Calculated properties

* Li2EuGeS4 [I-42m], (100) surface, 13.0 Å film: HISS largest spin moment on one atom 6.943 μB
* Au1 Ga3 Sc2 [P3m1]: r2SCAN-L (remark: doubtful: it includes the strain energy of another functional's geometry) energy of formation -0.65 eV per atom
* Cr2 La1 P2 (101) surface [I4/mmm], slab thickness = 10.7 Å: r²SCAN (remark: doubtful) work function 4.17 eV
* Au4 Mg3 Y2 (10-10) surface [P-3m1], slab thickness = 8.2 Å: r2SCAN+SOC (remark: doubtful) density of states within about 0.2 eV of the Fermi level 0.518 states/eV per atom
* Fe2 Ge1 Mn1 (110) surface [F-43m], slab thickness = 4.0 Å: HSE theoretical band gap 0.00 eV
* Pb4 S1 Se4 Sn1 (11-20) surface [R3m], slab thickness = 4.3 Å: TASK ionization potential 4.71 eV
* Pb5 S2 Se1 Te2 [Imm2]: SevenNet-0 (machine-learned potential) energy of formation -0.49 eV per atom
* F11 Na1 Ti1 Zr2 [C2/m], neutral O_i defect, cell size N_atoms = 30: r²SCAN largest shift of a host atom 2.772 Å
* hexagonal GST147, Mn_Ge defect, 1 out of 4: rev-vdW-DF2 substitution energy 0.25 eV
* As3 W2 [C2/m], Ni_W defect (6-fold site), 1 out of 12: PBEsol+DMFT largest lasting moment of a d shell in the paramagnet 0.107 μB, largest instantaneous moment of a d shell 1.021 μB
* Hf3 N1 Zn3 [Fd-3m], Se_N defect, 1 out of 4: r2SCAN+SOC (remark: doubtful: it includes the strain energy of another functional's geometry) substitution energy 3.50 eV
* Mo10Si5P [C2], neutral Mo-on-Si antisite (next to 10 Mo), 32-atom cell: r²SCAN mean outward shift of the defect site's first shell of neighbours 0.038 Å, largest shift of a host atom 0.128 Å
* Ag16 Ca6 N1 [Im-3m], neutral v_Ca defect, cell size N_atoms = 46: r²SCAN largest shift of a host atom 0.297 Å
* Cu2 Pd1 Se4 [Imma]: r2SCAN+SOC density of states within about 0.4 eV of the Fermi level 0.609 states/eV per atom
* ordered FeTe1.5Se0.5 [Pm], neutral Se_Te defect (site 2 of 3), cell size N_atoms = 24: AM05 theoretical gap between filled and empty levels 0.000 eV
* Ge1 Hf1 Ru2 [Fm-3m]: r²SCAN energy of formation -0.70 eV per atom
* Cd1 Hg1 Se4 Zn2 [Pm]: GGA-PBEsol shear modulus (Hill average) 20.39 GPa, Young's modulus (Hill average) 54.67 GPa, highest zone-centre vibration of the computed cell 215.8 cm⁻¹, energy of mixing from HgZnSe2 and CdZnSe2 in the Pmn21 structure 0.850 meV/atom, Poisson's ratio (Hill average) 0.341, longitudinal speed of sound in a polycrystal 3.678 km/s
* Nb1 O8 Sc2 Ta1 [P2], neutral Nb_i defect, cell size N_atoms = 24: r²SCAN largest shift of a host atom 0.176 Å
* platinum monoboride (PtB) [R-3m]: r²SCAN lattice constant a 3.076 Å, lattice constant c 17.02 Å
* Pd1 Pt23 Te12 [Cm]: r²SCAN lattice constant a 14.45 Å, lattice constant b 11.49 Å, lattice constant c 10.57 Å
* 1T-platinum disulphide [P-3m1], Ca_Pt defect, 1 out of 9: HSE theoretical widest gap near the Fermi level 1.022 eV, theoretical gap between filled and empty levels 0.000 eV [experimental value: undoped PtS2 (P-3m1): band gap = 0.7 eV (powder, quoted from Hulliger)]
* Al3 Mo1 Nb12 [Pmmm]: HSE density of states within about 0.4 eV of the Fermi level 0.779 states/eV per atom
* Cd4 S7 Te1 Zn4 [Pm]: GW (G0W0 from r2SCAN) theoretical widest gap near the Fermi level 1.406 eV, theoretical gap between filled and empty levels 1.406 eV
* In3 N2 P1 [P3m1], Pb_In defect (site 3 of 6), 1 out of 18: optPBE-vdW density of states within about 0.4 eV of the Fermi level 0.109 states/eV per atom
* Au3 Cd1 Cu11 La6 Sn9 [C222]: r²SCAN density of states within about 0.4 eV of the Fermi level 0.410 states/eV per atom
* As1 Bi1 In2 [I-42d]: r2SCAN+D3(BJ) (remark: doubtful: it includes the strain energy of another functional's geometry) energy of formation -0.19 eV per atom
* Mg2NiIn8 [P4/mmm]: r2SCAN+rVV10 density of states within about 0.4 eV of the Fermi level 0.393 states/eV per atom
* LaTeO4F [C2/m], neutral Te vacancy, 28-atom cell, from the pure elements: r2SCAN+D4 (remark: doubtful: it includes the strain energy of another functional's geometry) defect formation energy 6.40 eV
* Zr3Zn2O [P4132]: GGA-PBEsol energy of formation -1.12 eV per atom
* Ga2 S1 Se1 Te1 [Cm]: r²SCAN energy of formation -0.60 eV per atom
* Mg1 Sc4 Se8 Zn1 [F-43m]: LDA hole mass (harmonic mean over directions) 0.325 m_e
* Ag2 Al1 Cu1 Sc4 [R-3m], Au_Ag defect, 1 out of 8: r²SCAN substitution energy -1.24 eV